First-principles data

Task: estimate the PBE result for In4Al4N5P3 (Pm).
Answer: mean atomic volume 17 Å³ per atom

Q: What does PBE+U give for Ag₃CoFe₂O₆ (#12)?
A: The net magnetization is 0.0 μ_B/atom.

Q: What does PBE give for CoMnNi₆ (#123) (-0.8% biaxial strain in the (001) plane)?
A: The D(E) averaged from about 0.2 eV below to about 0.2 eV above EF is 1.125 states/eV per atom, the spin polarization near the Fermi level is -60.99 % and the maximum spin magnetic moment on a single atom is 3.148 μB.

Q: What does TPSS give for C₂K₂Pt (#164)?
A: The electron effective mass is 0.27 m₀.

Q: What does MEAM (force field) give for FeMnNi (#8) (+1.5% uniaxial strain along [010], other dimensions held)?
A: The total energy per atom referenced to zero strain is 2.045 meV/atom and the uniaxial stress σ (positive in tension) is 3.637 GPa.

Task: estimate the PET-OMAD-S (machine-learned potential) result for AlGa₃O₆ (#8) (+1.5% shear strain between [100] and [010]).
Answer: total energy per atom referenced to zero strain 0.725 meV/atom and shear stress τ 1.506 GPa

Task: estimate the PBE result for Cs₂FH (#166) (-1.2% uniaxial strain along [0001]).
Answer: total energy per atom referenced to zero strain 0.327 meV/atom and uniaxial stress σ (positive in tension) -0.209 GPa

Q: What does PBEsol give for BaNb₃O₉Sr₂ (#123) (remark: doubtful)?
A: The D(E) averaged from about 0.4 eV below to about 0.4 eV above EF is 0.235 states/eV per atom.

Q: What does PBEsol give for B1 indium monoantimonide (remark: without LO-TO splitting)?
A: The highest Γ-point phonon frequency is 110 cm⁻¹.
Experimentally, InSb (zincblende, F-43m) has a highest zone-centre phonon of 179.6 cm⁻¹ (300 K, polarized micro-Raman).

Q: What does LDA give for CN₃V₄ (#65)?
A: The mean atomic volume is 8 Å³ per atom.

Task: estimate the rev-vdW-DF2 result for As₂Ge₂Te₅ (#164) (-1.2% biaxial strain in the (0001) plane).
Answer: mean atomic volume 27 Å³ per atom

Q: What does TPSS give for CN₃Sc₄ (#221)?
A: The D(E) averaged from about 0.2 eV below to about 0.2 eV above EF is 0.237 states/eV per atom.